In experiments on NaNiO2 (C2/m), the volume is 9.98 Å³/atom (diffraction). At the r2SCAN+rVV10 level, NaNiO2 (sodium nickel dioxide) in Pmmn shows a mean atomic volume of 9.6 Å^3/atom. At the DFT-PBEsol level, Y5LaSbAs5 in P1 shows a mean atomic volume of 25.3 Å^3/atom. At the DFT-HSE06 level, SnZnCs2TeSe3 in Cm shows a mean atomic volume of 35.0 Å^3/atom. At the DFT-HSE06 level, Pt2Rh2TiScMg2 in P-42m shows a mean atomic volume of 15.4 Å^3/atom. According to BEEF-vdW, TaCuZn2 in Cmmm has a mean atomic volume of 14.8 Å^3/atom. At the DFT-r2SCAN level, TaSr4SbN2O6 in Amm2 shows a mean atomic volume of 14.8 Å^3/atom. According to DFT-HSE06, TaMo5Pt10 in Immm has a mean atomic volume of 15.2 Å^3/atom. According to DFT-HSE06, IrNiCu4Ag in Cm has a mean atomic volume of 12.9 Å^3/atom. According to SOGGA, SnHgCu2Se2S2 in Fmm2 has a mean atomic volume of 22.2 Å^3/atom. At the SCAN+rVV10 level, La4ZrTi3Si4 in I-42m shows a mean atomic volume of 23.0 Å^3/atom. At the DFT-PBEsol level, ZrCr6P4 in P-6m2 shows a mean atomic volume of 12.2 Å^3/atom. At the MACE-MPA-0 (machine-learned potential) level, Ir4CoY in Cmmm shows a mean atomic volume of 16.7 Å^3/atom. At the EAM (force field) level, Pt2NiCo5 in Amm2 shows a mean atomic volume of 11.8 Å^3/atom. According to rev-vdW-DF2, GaAlMg2Te2Se3 in C2/m has a mean atomic volume of 25.8 Å^3/atom. According to MACE-MPA-0 (machine-learned potential), Mn2WTa3 in P4/mmm has a mean atomic volume of 15.4 Å^3/atom. At the DFT-PBEsol level, WNb2Si4Ge2 in C2 shows a mean atomic volume of 14.5 Å^3/atom. According to r2SCAN+D3(BJ), ReMoS4 in Pmmn has a mean atomic volume of 17.7 Å^3/atom. At the DFT-PBEsol level, ZnCP2 in I-42d shows a mean atomic volume of 23.6 Å^3/atom. At the r2SCAN+rVV10 level, ZrHfCS in R3m shows a mean atomic volume of 15.1 Å^3/atom. According to SevenNet-l3i5 (machine-learned potential), NaF3 in R-3m has a mean atomic volume of 16.1 Å^3/atom. At the MACE-MPA-0 (machine-learned potential) level, Hg2ZnMgSeTe3 in Pmm2 shows a mean atomic volume of 32.9 Å^3/atom. Experimentally, Ba2YNbO6 (Fm-3m) has a volume of 14.99 Å³/atom (diffraction). At the MACE-MPA-0 (machine-learned potential) level, double perovskite barium yttrium niobate shows a mean atomic volume of 15.7 Å^3/atom. According to DFT-r2SCAN, TaPd2Zn in P4/mmm has a mean atomic volume of 15.0 Å^3/atom. According to PET-OMat-S (machine-learned potential), CuPt5 in Cmmm has a mean atomic volume of 15.0 Å^3/atom.